DFT results

Q: What does DFT (LDA) give for ZrHf2SiO8 [Pm]?
A: The calculated band gap is 2.59 eV.

Q: What does DFT-PBEsol give for Pt2Pd2GeSi3 [Pm] (+1.5% strain applied along the [001] axis)?
A: The volume is 15.1 Å³ per atom.

Q: What does PET-OMat-S (machine-learned potential) give for Cd2Mn3O8 [C2/m] (+1.5% equibiaxial strain in (010))?
A: The volume is 12.1 Å³ per atom.
Measurements on unstrained Cd2Mn3O8 (C2/m) find a volume of 11.22 Å³/atom (diffraction).

Task: estimate the HSE06@PBE result for Mg3Zn5O8 [Pm].
Answer: calculated smallest direct gap 3.455 eV

Task: estimate the DFT-PBEsol result for a two-dimensional crystal of TaWTe4.
Answer: mean distance to the nearest neighbour 2.727 Å, height between the outermost atoms 3.820 Å, lattice constant a 3.535 Å, lattice constant b 6.128 Å and mean distance from the Te site to its 3 nearest neighbours 2.749 Å

Q: What does SevenNet-0 (machine-learned potential) give for MgSn4S3Se2 [Cm]?
A: The lowest optical phonon at the zone centre (negative if imaginary) is 24.35 cm⁻¹.

Q: What does MACE-MPA-0 (machine-learned potential) give for Ga2NAs [Cm] (-0.5% equibiaxial strain in (001))?
A: The volume is 17.2 Å³ per atom.

Task: estimate the DFT-PBEsol result for a two-dimensional crystal of AlVSe4 (+0.75% in-plane biaxial strain).
Answer: work function 5.53 eV